Computed values

* Ti3K4S14 [C2/c]: r2SCANh calculated smallest valence-to-conduction band separation at the same k-point 2.13 eV, ρ 2.45 g/cc
* lead metaantimonate [P-31m]: r2SCAN with spin-orbit coupling r2SCAN spin splitting at the valence band maximum 0.000 meV, Rashba parameter at the VBM (r2SCAN) 0.00 eV Å, conduction-band-edge spin splitting calculated with r²SCAN 0.000 meV, r²SCAN conduction-band-edge Rashba constant 0.00 eV Å, r2SCAN VBM valley splitting 0.000 meV
* BiSBr [P4/nmm]: r2SCAN+rVV10 hole effective mass in the heaviest direction 7.03 m_e, energy separation to the next band at the valence band maximum 0.19 eV, minimum CB to CB+1 separation ΔE_min around the CBM 0.05 eV, closest approach in energy of the top valence band to the next lower band around the VBM 0.00 eV, heavier-carrier mean m* 0.25 m_e
* RhY3 [Pnma]: r2SCAN V/N 27.3 A^3/atom
* ZnLaAsTe [R3m]: HSE06 calculated band-gap energy 0.39 eV
* barium antimonate [P-31m]: a calculation of effective masses (r2SCAN on HSE06's structure, without spin-orbit coupling) smallest principal effective mass of holes 3.19 m_e, hole effective mass in the heaviest direction 5.47 m_e, energy separation to the next band at the valence band maximum 0.39 eV, minimum CB to CB+1 separation ΔE_min around the CBM 2.79 eV, closest approach in energy of the top valence band to the next lower band around the VBM 0.00 eV, magnitude of the exchange splitting of the conduction band edge 0.00 eV
* LiMnSb [P4/nmm]: r2SCAN+rVV10 hole effective mass in the heaviest direction 1.48 m_e, energy separation to the next band at the valence band maximum 0.01 eV, minimum CB to CB+1 separation ΔE_min around the CBM 0.00 eV, closest approach in energy of the top valence band to the next lower band around the VBM 0.00 eV
* Tl4As2O7 [P-3m1]: r2SCAN electron effective mass 0.46 m_e
* Al3Li [P63/mmc]: anisotropic Eliashberg theory in r2SCAN superconducting transition temperature from anisotropic Eliashberg theory with the r2SCAN functional 1.3 K
* rubidium tetrafluoroborate [F-43m]: r2SCAN, of the electrons alone, at long wavelengths index of refraction 1.324, Δn 0.000 [lab value: RbBF4 (Pnma): refractive index 1.333 (at 589 nm)]
* LiICl4 [P4/n]: r2SCAN+D4 net magnetization 0.00 μB/atom
* AgI3 [C2]: r2SCAN+rVV10 with independent particles and HSE06's gap, where absorption reaches 1 per μm (remark: by direct transitions alone, 0.06 eV above the indirect gap) absorption onset (α = 1 μm⁻¹) 1.52 eV
* lanthanum oxyiodide [P4/nmm]: G0W0@r2SCAN (with r2SCAN's spin-orbit coupling added) minimum vertical band gap from one-shot GW with spin-orbit coupling 5.82 eV, calculated difference between the direct and fundamental band gaps (G0W0+SOC) 0.00 eV
* Pd2NaH2 [I4/mmm]: r2SCAN V/N 13.4 A^3/atom
* Os3Sr2B5 [C2]: r2SCAN ρ 9.08 g/cc, signed distance to the hull of all other phases (positive above) -34 meV/atom, cohesive energy (E_coh) 6.27 eV atom⁻¹, density of states at the Fermi level 0.34 per eV per atom
* RbAsF7B [P-1]: r2SCAN ΔEf -2.85 eV atom⁻¹
* AuK2Cs3Sb2 [P63/mmc]: r2SCAN+rVV10 calculated smallest valence-to-conduction band separation at the same k-point 1.03 eV
* HfTeSe [P3m1], temperature: 300: Boltzmann equation in r2SCAN+D4 directionally averaged lattice thermal conductivity κL at 300 K from the r2SCAN phonon BTE 6.42 W m-1 K-1
* Ga2LaI5 [P21/m]: r2SCAN+rVV10 net magnetization 0.00 μB/atom
* SnI2 [Cmc21]: optB86b-vdW ρ 5.01 g/cc [lab value: SnI2 (monoclinic, C2/m): density 5285 kg/m³ (298 K)]
* AlTlNa2Te4 [I-42m]: r2SCAN+rVV10 signed distance to the hull of all other phases (positive above) 53 meV/atom
* LiY3SiS7 [P63]: r2SCAN V/N 20.0 A^3/atom
* Al2DyLa5 [Pmmn]: r2SCAN (remark: 4f moments left out; the magnetic order is undecided) net magnetization 0.07 μB/atom
* Ti2HoNaO6 [Pmn21]: the Hubbard-I limit (on PBEsol, with multiplets scaled to measurement) f-ion oxidation state (Hubbard-I) 3, Hubbard-I charge-transfer energy ΔCT (filled bands → f shell) 5.8 eV
* CaMgCd [P-6m2]: r2SCAN V/N 27.1 A^3/atom
* SnHg2Se4 [I-42m]: r2SCAN ρ 6.61 g/cc, signed distance to the hull of all other phases (positive above) 9 meV/atom, cohesive energy (E_coh) 2.36 eV atom⁻¹ [lab value: SnHg2Se4 (thiogallate (defect chalcopyrite), I-4): density 7.13 g/cm³ (calculated from lattice parameters, X-ray)]
* NbKB2O6 [Pmn21]: r2SCAN+rVV10 wavenumber of the softest optical phonon 9 cm^-1, highest Γ-point phonon frequency including LO–TO splitting 1530 cm^-1, total hyperbolic bandwidth 741 cm^-1, lowest IR-active phonon frequency 68 cm^-1
* MoTaLiO6 [P-421m]: r2SCAN V/N 11.2 A^3/atom
* RaZnCl4 [I41/a]: LDA TDDFT absorption depth at 30.4 nm 113.1 nm, TDDFT absorption depth at 58.4 nm 10.4 nm, R(30.4 nm) from TDDFT 0.28 %, R(58.4 nm) from TDDFT 10.3 %, absorption length ratio L_abs(30.4 nm)/L_abs(58.4 nm) 10.8
* niobium(V) oxide [Fmm2]: r2SCAN ρ 4.43 g/cc, signed distance to the hull of all other phases (positive above) 20 meV/atom, cohesive energy (E_coh) 6.74 eV atom⁻¹ [lab value: Nb2O5 (phase not stated): density 4.47 g/cm³ (theoretical (fully dense)), cohesive energy 6.79 eV per atom]
* RbPdTlAs2 [Cmcm], temperature: 300: Boltzmann equation in PET-OMAD, on a structure that the potential relaxed and DFT didn't coherence (tunnelling) conductivity normalised to total κL at 300 K (BTE, MLIP force constants) 23 %, MLIP-BTE ratio of four-phonon to total scattering for heat-conducting modes at T = 300 K 25 %, phonon mean-free-path at a normalised accumulated thermal conductivity of 0.5 at 300 K (Peierls–Boltzmann equation, ML interatomic potential) 5.6 nm
* SrNaP [P-62m]: a fit to the RPA's screening (on r2SCAN's bands) range-separation parameter μ 1.15 Å⁻¹